| crystal | space group | theory | remark | calculated band gap [eV] | experiment |
|---|---|---|---|---|---|
| monoclinic Cu$_2$HgF$_4$ | C2/c | HSE06 | - | 0.00 | - |
| monoclinic Hf$_4$Zr$_3$N$_8$ | C2/m | HSE06 | - | 0.00 | - |
| C13H19Cl2NO | P-1 | HSE06 | - | 3.87 | - |
| TaFeP | Pnma | HSE06 | - | 0.00 | - |
| orthorhombic Y$_4$CuSn$_8$ | Pmm2 | r2SCAN | - | 0.00 | - |
| triclinic Na$_2$AgPbCl$_8$ | P$\bar{1}$ | HSE06 | - | 1.65 | - |
| orthorhombic Y$_4$Pd$_3$Ga | Pmm2 | r2SCAN | - | 0.00 | - |
| hexagonal PrZn$_3$P$_3$ | P6$_3$/mmc | GW (G0W0@HSE06) | 4f levels left out | 0.71 | - |
| monoclinic Ba$_5$Ta$_2$O$_9$(O$_2$) | C2/c | HSE06 | - | 4.65 | - |
| Na4Zr2Ge3O12 | R-3c | HSE06 | - | 5.59 | - |
| PtPS | P213 | r2SCAN | - | 0.00 | - |
| Fe2H2Br7 | P1 | HSE06 | - | 2.40 | - |
| FrLiZnTe2 | I-4m2 | r²SCAN+rVV10 | - | 1.90 | - |
| rhombohedral RbBiS$_2$ | R$\bar{3}$m | HSE06 | - | 2.06 | band gap 1.36 eV (300 K, thermal gap) |
| monoclinic C$_6$H$_8$N$_2$ | P2$_1$/c | HSE06 | - | 4.01 | - |
| KCaRhH6 | F-43m | r2SCAN | - | 3.34 | - |
| monoclinic C$_{14}$H$_{16}$BrNO$_4$ | P2$_1$ | HSE06 | - | 3.44 | - |
| BaPdF4 | Fddd | r2SCAN | - | 1.58 | - |
| monoclinic CrUF$_6$ | C2/m | r²SCAN+U | - | 0.91 | - |
| triclinic Mg$_3$Fe$_4$V$_6$O$_{24}$ | P$\bar{1}$ | HSE06 | - | 3.69 | - |
| monoclinic C$_8$H$_6$Cu$_2$I$_2$N$_2$ | P2$_1$/c | HSE06 | - | 1.79 | - |
| monoclinic RbTl$_2$VBr$_8$ | P2/m | HSE06 | - | 0.25 | - |
| ScTiP | P4/nmm | r2SCAN | - | 0.00 | - |
| orthorhombic CaSnS$_3$ | Pnma | HSE06 | - | 1.61 | CaSnS3 (orthorhombic, Pnma): band gap 1.72 eV (film) |